Calculated properties

crystal; space group; system; experimental value; method; remark; result
BiAlTe2; C2/c, No. 15; -; -; MACE-MPA-0 (machine-learned potential); -; ω_max(Γ) of the simulation cell 266.5 cm^-1
TiAs2O6F2; P-3, No. 147; -; -; HSE06+D3(BJ); -; formation energy from the elements -1.97 eV atom⁻¹
V4TaZr3Ge4; I4mm, No. 107; -; -; DFT-PBEsol; -; formation energy from the elements -0.66 eV atom⁻¹
SnSc2ZnN4; I-4, No. 82; -; -; DFT-r2SCAN; -; electron band mass 0.52 m_e
Al4Ta2Ti; I4/mmm, No. 139; -; -; SevenNet-0 (machine-learned potential); -; lowest optical-branch frequency at the BZ center (negative for an imaginary mode) -77.69 cm^-1
Sr2SeH2; I4/mmm, No. 139; -; -; DFT (LDA); -; V/N 18.8 Å3/atom
PbSnGe3Si3; Pm, No. 6; +2% (001) biaxial strain; -; PET-OMAD-S (machine-learned potential); -; "energy difference ΔE with respect to the unstrained lattice 6.977 meV/atom; mean in-plane stress σ∥ (positive = tensile) 2.230 GPa"
GaRuZn; Pmmm, No. 47; keeping the MgRuGa lattice; -; DFT-HSE06; -; "electronic density of states near the Fermi level (within about 0.2 eV) 0.359 states/eV per atom; mean Fermi speed 6.675 10⁵ m/s"
TiScO; P4/nmm, No. 129; -; -; DFT-PBEsol; -; "(ρλ)_ab 10.90 10⁻¹⁶ Ω m²; ρλ along the c-axis 16.15 10⁻¹⁶ Ω m²; Poisson's ratio νH in the Hill approximation 0.272; polycrystalline longitudinal sound velocity 7.636 km s⁻¹; transverse elastic wave velocity in the polycrystal 4.272 km s⁻¹; θD from the mean sound velocity 602.9 K"
BiAg3S4; C2/m, No. 12; -; -; DFT-PBEsol; -; electronic density of states near the Fermi level (within about 0.2 eV) 0.375 states/eV per atom
MgZn2Sb2; P-3m1; -; -; SevenNet-l3i5 (machine-learned potential); -; V/N 24.2 Å3/atom
AuCsBr6; R-3, No. 148; -; -; DFT-PBEsol; doubtful; "one-third of the trace of the high-frequency dielectric tensor 9.044; long-wavelength index of refraction (isotropic average) 3.007"
Ag; Fm-3m, No. 225; +3% (111) biaxial strain; unstrained Ag (Fm-3m): volume 17.06 Å³/atom (diffraction); LAK; -; V/N 20.0 Å3/atom
ZrAl; P4/nmm, No. 129; -; ZrAl (Cmcm): formation enthalpy -106 kJ/mol (Knudsen effusion); SCAN+rVV10; doubtful: it includes the strain energy of another functional's geometry; formation energy from the elements -0.24 eV atom⁻¹
Au3Ag4; Immm; -; -; EAM (force field); -; V/N 16.8 Å3/atom
15R-ZnS; R3m, No. 160; under uniaxial strain of +3.6% in the [11-20] direction; unstrained ZnS (β, F-43m): band gap 3.66 eV; DFT-HSE06; -; calculated direct gap Eg,dir 3.296 eV